Calculated properties

| Formula | Symmetry | System | experimental value | Method | Remark | Result |
|---|---|---|---|---|---|---|
| Mo2RuSb7 | I4/mmm | - | - | r2SCAN | - | formation energy -0.10 eV per atom |
| orthorhombic LaFeO3 | - | - | volume 12.11 Å³/atom (diffraction) | PBE+U | - | volume 12.5 Å³ per atom |
| Ba4P2O | I4/mmm | - | - | r2SCAN | - | formation energy -1.68 eV per atom |
| Rb2Se3 | Cmc21 | gap: G0W0, wavelength: 480, thickness: 500 | - | r²SCAN+rVV10 with independent particles and G0W0's gap, where absorption reaches 1 per μm | by direct transitions alone, 0.09 eV above the indirect gap | photon energy at which absorption reaches 1 per μm 2.26 eV |
| Co2NiPd | P4/nmm | double counting: fixed, kelvin: 600 | - | PBEsol+DMFT at 600 K with a fixed double counting | - | magnetic ions' share of the states at the poorer edge of the gap by DMFT, taken as 0 if there is no gap or a wide band sets it 0.0 % |
| Sr2CuPdO4 | I-42m | - | - | PBE | - | net magnetic moment 0.00 μB per atom |
| Li7ZnB3N6 | C2 | - | - | r²SCAN+rVV10 | - | formation energy -0.87 eV per atom |
| Zr2CoRhBi2 | I-42d | - | - | PBE | - | volume 21.2 Å³ per atom |